First-principles data

Calculations on BaH2GeO4 (I-42d) with PBEsol yield an electron effective mass of 0.42 m_e.
Calculations on a (110)-oriented surface of BaBiClSr (P4/mmm) (film thickness 13.2 Å) with HSE06 yield a conduction band minimum below the vacuum level of 2.75 eV.
With PBE+D3(BJ), we obtain for a (110)-oriented surface of rock salt MgO (film thickness 22.3 Å) (remark: doubtful: it includes the strain energy of another functional's geometry) a surface energy σ of 2.85 J/m2. In experiments on MgO (Fm-3m), the surface energy is 1.2 J/m² (single crystal, solid-vapour).
With LDA, we obtain for a neutral Ga vacancy (site 1 of 2) in CaGa4O7 (C2/c) (24-atom cell) a net spin magnetization integrated over the cell of 3 Bohr magnetons and a largest on-site spin moment of 0.439 Bohr magnetons.
Calculations on CdI2-type HfS₂ with r²SCAN+rVV10 yield a calculated energy gap of 1.14 eV. Experimentally, it has a band gap of 1.96 eV (indirect).
Calculations on a two-dimensional crystal of Hf₂Se₆Zr (C2/m) (thickness of 2 layers) with LDA yield a conduction band minimum below the vacuum level of 5.39 eV.
Calculations on a (110)-oriented surface of thortveitite-type As₂Cd₂O₇ (film thickness 5.6 Å) with PBEsol yield a valence band maximum below the vacuum level of 7.47 eV.
Calculations on a neutral Si-on-Co antisite in CoNiSi₄ (R3̄m) (24-atom simulation cell, with respect to the elemental phases) with LDA (remark: doubtful: it includes the strain energy of another functional's geometry) yield a formation enthalpy of 3.51 eV.
With r²SCAN, we obtain for a (110)-oriented surface of alpha-ThSi2-type Si₂Sr (film thickness 10.9 Å) a mean nearest-neighbour distance of 2.602 Å, a geometric slab thickness excluding atomic radii of 9.517 Å and a separation of the closest pair of atoms of 2.295 Å.
With PBEsol, we obtain for Ti-site Nb (site 2 of 2) in orthorhombic La₂O₇Ti₂ (Cmc2₁) (1 of 8 replaced) a substitution energy of 1.74 eV.
Calculations on Cd substituting for Al in Ga3AlAs3Sb (Pm) (1 in 4) with r²SCAN yield a calculated energy gap between occupied and unoccupied states of 0.000 eV.
With PBEsol, we obtain for Al-site Si in layered hexagonal AlN (1 of 16 replaced) a substitution energy of 3.12 eV.
Calculations on zinc-blende SiGe (F-43m) with HSE06 yield a calculated energy gap of 1.13 eV. In the lab, Si0.5Ge0.5 (alloy, amorphous) shows an optical gap of 1.45 eV (film, hydrogenated a-Si,Ge:H, about 50 at.% Ge, glow discharge, Tauc plot).
Calculations on a two-dimensional crystal of 3R-MoS₂ (thickness of 3 layers) with PBE+D3(BJ) (remark: doubtful) yield a valence band maximum below the vacuum level of 5.18 eV. Experimentally, MoS2 (2H monolayer, P63/mmc) has an ionisation energy of 6.02 eV (monolayer, UPS).
With rev-vdW-DF2, we obtain for a (010)-oriented surface of Ga₂InN₃ (Imm2) (film thickness 10.0 Å) a valence band maximum below the vacuum level of 6.08 eV.
With PBE+D3(BJ), we obtain for S₇SeSn₂Ti₂ (Cm) a density of states within about 0.4 eV of the Fermi energy of 0.229 states/eV per atom.